Computed values

Task: estimate the DFT-HSE06 result for Zn₂SnCdTe₄ (I-4, no. 82).
Answer: lattice parameter a 6.582 Å, cell parameter along the c axis 12.71 Å, density 5.262 g/cm^3, mean nearest-neighbor separation 2.748 Å and closest atom–atom distance 2.669 Å

Q: What does DFT-HSE06 give for CuBiO₂ (C2/m, no. 12)?
A: The lattice parameter a is 3.700 Å, the cell parameter along the c axis is 17.41 Å, the density is 7.353 g/cm^3, the mean nearest-neighbor separation is 1.964 Å and the average nearest-neighbor distance around Bi (CN = 6) is 2.393 Å.

Task: estimate the DFT-r2SCAN result for Ru substituting for V in Ba3V2O8 (R-3m) (1 in 8).
Answer: lattice parameter a 5.797 Å, cell parameter along the c axis 21.40 Å, average distance from the dopant site to its 4 nearest neighbors 1.820 Å and per-atom volume change ΔV/V0 0.542 %

Q: What does DFT-r2SCAN give for a Hf dopant on a Zr site (8-fold site) in Zr₅Ge₃O (P-31m, no. 162) (1-in-30 replacement)?
A: The lattice parameter a is 7.999 Å, the cell parameter along the c axis is 5.616 Å, the average distance from the dopant site to its 8 nearest neighbors is 2.808 Å and the per-atom volume change ΔV/V0 is -0.132 %.

Task: estimate the DFT-r2SCAN result for Sb substituting for Cr in CrAl3 (I4/mmm) (1 in 8).
Answer: lattice parameter a 3.897 Å, cell parameter along the c axis 8.061 Å, average distance from the dopant site to its 12 nearest neighbors 2.902 Å and per-atom volume change ΔV/V0 4.171 %

Task: estimate the DFT-r2SCAN result for TiNb₃C₂Ge₂ (P3m1, no. 156).
Answer: lattice parameter a 3.198 Å and cell parameter along the c axis 12.74 Å

Task: estimate the DFT-r2SCAN result for TlSe-type InGaSe2 (I4/mcm).
Answer: lattice parameter a 8.232 Å and cell parameter along the c axis 6.099 Å
Experiment gives InGaSe2 (I4/mcm) a = 8.051, c = 6.317 Å (X-ray diffraction).

Task: estimate the DFT-HSE06 result for ordered In₀.₆Ga₀.₄As₀.₈Sb₀.₂ (Cm, no. 8).
Answer: lattice parameter a 14.10 Å, b-axis lattice constant 4.265 Å, cell parameter along the c axis 10.42 Å, density 5.498 g/cm^3, mean nearest-neighbor separation 2.536 Å and angle β between the conventional lattice vectors a and c 119.2 deg

Task: estimate the DFT-r2SCAN result for Rh₆Mg₂C (Fm-3m, no. 225).
Answer: lattice parameter a 7.860 Å, density 9.274 g/cm^3, mean nearest-neighbor separation 2.187 Å and closest atom–atom distance 2.018 Å

Q: What does DFT-r2SCAN give for Mn₂TaHf (P4/mmm, no. 123)?
A: The lattice parameter a is 3.089 Å and the cell parameter along the c axis is 6.210 Å.

Q: What does DFT-r2SCAN give for Rh substituting for Mg in chalcopyrite MgSiP2 (I-42d) (1 in 16)?
A: The lattice parameter a is 5.708 Å, the cell parameter along the c axis is 10.14 Å, the average distance from the dopant site to its 4 nearest neighbors is 2.342 Å and the per-atom volume change ΔV/V0 is -0.951 %.

Q: What does DFT-r2SCAN give for I substituting for Te (site 2 of 3) in HgZn5Se3Te3 (Cm) (1 in 9)?
A: The lattice parameter a is 15.67 Å, the b-axis lattice constant is 4.231 Å, the cell parameter along the c axis is 10.14 Å, the average distance from the dopant site to its 4 nearest neighbors is 2.868 Å and the per-atom volume change ΔV/V0 is 1.474 %.

Q: What does DFT-r2SCAN give for BiIrP (P2₁/c, no. 14)?
A: The lattice parameter a is 6.418 Å, the b-axis lattice constant is 6.315 Å, the cell parameter along the c axis is 6.389 Å, the density is 12.00 g/cm^3, the mean nearest-neighbor separation is 2.453 Å and the angle β between the conventional lattice vectors a and c is 112.5 deg.

Q: What does DFT-r2SCAN give for a vanadium dopant on a Sn site (next to 2 S and 4 Te) in Sn₃TiS₄Te₄ (C2, no. 5) (1-in-6 replacement)?
A: The lattice parameter a is 13.15 Å, the b-axis lattice constant is 7.881 Å, the cell parameter along the c axis is 7.332 Å, the average distance from the dopant site to its 6 nearest neighbors is 2.603 Å and the per-atom volume change ΔV/V0 is -1.625 %.

Task: estimate the DFT-r2SCAN result for Si substituting for Ga in In3GaAs4 (P3m1) (1 in 4).
Answer: lattice parameter a 4.248 Å, cell parameter along the c axis 13.88 Å, average distance from the dopant site to its 4 nearest neighbors 2.471 Å and per-atom volume change ΔV/V0 0.084 %

Q: What does DFT-HSE06 give for SrSn2Te3 (Pmc21)?
A: The lattice parameter a is 4.336 Å, the b-axis lattice constant is 11.84 Å, the cell parameter along the c axis is 7.970 Å, the density is 5.743 g/cm^3, the mean nearest-neighbor separation is 3.069 Å and the closest atom–atom distance is 2.907 Å.

Task: estimate the DFT-r2SCAN result for Hf substituting for Zr (site 1 of 2) in Zr3W3C5 (Cm) (11.1% Hf).
Answer: lattice parameter a 5.522 Å, b-axis lattice constant 9.534 Å, cell parameter along the c axis 5.550 Å, average distance from the dopant site to its 5 nearest neighbors 2.257 Å and per-atom volume change ΔV/V0 -0.325 %

Q: What does DFT-r2SCAN give for a Sb dopant on a Te site in CuScCaS₂Te (Cmcm, no. 63) (1-in-6 replacement)?
A: The lattice parameter a is 3.802 Å, the b-axis lattice constant is 13.63 Å, the cell parameter along the c axis is 10.51 Å, the average distance from the dopant site to its 2 nearest neighbors is 2.533 Å and the per-atom volume change ΔV/V0 is 0.204 %.

Task: estimate the DFT-r2SCAN result for a Te dopant on a Se site (site 5 of 6) in ordered Mg₀.₅Cd₀.₅Se (Cm, no. 8) (1-in-18 replacement).
Answer: lattice parameter a 15.82 Å, b-axis lattice constant 4.300 Å, cell parameter along the c axis 10.21 Å, average distance from the dopant site to its 4 nearest neighbors 2.774 Å and per-atom volume change ΔV/V0 1.296 %

Task: estimate the DFT-PBEsol result for InTbS₂ (C2/m, no. 12).
Answer: lattice parameter a 6.796 Å, b-axis lattice constant 3.925 Å, cell parameter along the c axis 7.688 Å, density 5.726 g/cm^3, mean nearest-neighbor separation 2.826 Å and average nearest-neighbor distance around Tb (CN = 6) 2.725 Å

Task: estimate the DFT-r2SCAN result for a P dopant on a S site (next to 3 Cd and 1 Mn) in MnCd₄S₅ (I-4, no. 82) (1-in-15 replacement).
Answer: lattice parameter a 9.179 Å, cell parameter along the c axis 5.818 Å, average distance from the dopant site to its 4 nearest neighbors 2.474 Å and per-atom volume change ΔV/V0 -0.414 %

Q: What does DFT-r2SCAN give for a Cd dopant on a Tl site in HgTlCl₃ (Pnma, no. 62) (1-in-8 replacement)?
A: The lattice parameter a is 9.284 Å, the b-axis lattice constant is 4.357 Å, the cell parameter along the c axis is 14.16 Å and the per-atom volume change ΔV/V0 is 0.310 %.

Task: estimate the DFT-r2SCAN result for a Ce dopant on a Ti site in rock-salt TiC (Fm-3m, no. 225) (1-in-16 replacement).
Answer: lattice parameter a 4.392 Å, average distance from the dopant site to its 6 nearest neighbors 2.305 Å and per-atom volume change ΔV/V0 4.521 %

Task: estimate the DFT-r2SCAN result for Y4P3Se (I4/mmm).
Answer: lattice parameter a 5.693 Å and cell parameter along the c axis 11.40 Å